Ga3AsSb2 [Cm] by HSE06 (remark: doubtful: it includes the strain energy of another functional's geometry) → formation energy per atom 0.0 eV/atom
Sc-Ag-Zn-Al compound Sc4AgZn2Al [C2/m], atomic ordering with C2/m symmetry by r2SCAN → formation energy per atom -0.4 eV/atom
MnCo4Ge6 (manganese cobalt germanide) [I-42m] by vdW-DF-cx (remark: doubtful: it includes the strain energy of another functional's geometry) → formation energy per atom -0.2 eV/atom
Ti-W-Ru compound Ti5WRu4 [P4/mmm] by PET-OMat-S (machine-learned potential) → formation energy per atom -0.6 eV/atom
Ca3Ag4In2 [C2/m] by PBEsol → formation energy per atom -0.3 eV/atom
NaAc2FeS6 (sodium actinium iron sulfide) [Fm-3m] by optB88-vdW (remark: doubtful: it includes the strain energy of another functional's geometry) → formation energy per atom -1.4 eV/atom
1T-MoSe2 by RPA@r2SCAN → formation energy per atom -0.5 eV/atom; vs measured: MoSe2 (P63/mmc): formation enthalpy -234.2 kJ/mol (powder, 298.15 K, fluorine-combustion calorimetry)
TiSnTaTe6 [P3m1] by r2SCAN+D3(BJ) → formation energy per atom -0.4 eV/atom
Rh-Mg-In compound RhMgIn3 [Pm-3m] by r2SCAN → formation energy per atom -0.1 eV/atom
Ba2CoCuN [P4/mmm] by r2SCAN (remark: doubtful) → formation energy per atom -0.3 eV/atom
Ti-Fe-Au compound Ti4FeAu3 [P4/mmm] by PBEsol → formation energy per atom -0.4 eV/atom
Sc-Ag-Cu compound Sc3Ag2Cu [P-3m1] by OFR2 (remark: doubtful: it includes the strain energy of another functional's geometry) → formation energy per atom -0.3 eV/atom